Simulation summary

With MACE-MPA-0 (machine-learned potential), we obtain for tetragonal VLi₅P₂O₉ (I4/mcm, No. 140) (ε_biax = +1% in the (100) plane) an atomic volume of 10.5 A^3/atom.

With rev-vdW-DF2, we obtain for tetragonal FeInPBr (P4mm, No. 99) an atomic volume of 21.8 A^3/atom.

Calculations on trigonal Cu₃Cd₂MgO₆ (P3m1, No. 156) with DFT-PBE yield an atomic volume of 13.1 A^3/atom.

With DFT-PBEsol, we obtain for Mg3HgSTe3 (Pmm2) an atomic volume of 30.8 A^3/atom.

Experiment gives NiMg2 (P6222) at ambient pressure a volume of 17.25 Å³/atom (diffraction). Calculations on monoclinic NiMg₂ (C2/m, No. 12) (20 GPa) with DFT-PBE yield an atomic volume of 15.3 A^3/atom.

With PET-OMAD-S (machine-learned potential), we obtain for monoclinic Mo₂W₃ (C2/m, No. 12) (ε_biax = +2% in the (010) plane) an atomic volume of 15.9 A^3/atom.

With rev-vdW-DF2, we obtain for monoclinic GeSi₃O₈ (P2/m, No. 10) an atomic volume of 8.3 A^3/atom.

With PET-OMat-S (machine-learned potential), we obtain for hexagonal AuPt (P6̄m2, No. 187) (+1% [0001] uniaxial strain) an atomic volume of 16.8 A^3/atom.

Calculations on orthorhombic InCuF₄ (Cmmm, No. 65) with DFT-PBEsol yield an atomic volume of 13.7 A^3/atom.

With DFT-PBEsol, we obtain for Ga3AlP4 (R3m) an atomic volume of 20.2 A^3/atom.

With MACE-MPA-0 (machine-learned potential), we obtain for Cu2TaNbS6 (Pmc21) an atomic volume of 20.7 A^3/atom.

With GFN1-xTB (tight binding), we obtain for monoclinic Ni₂Co₂GeSi₃ (Pm, No. 6) (ε_biax = +0.8% in the (001) plane) an atomic volume of 13.0 A^3/atom.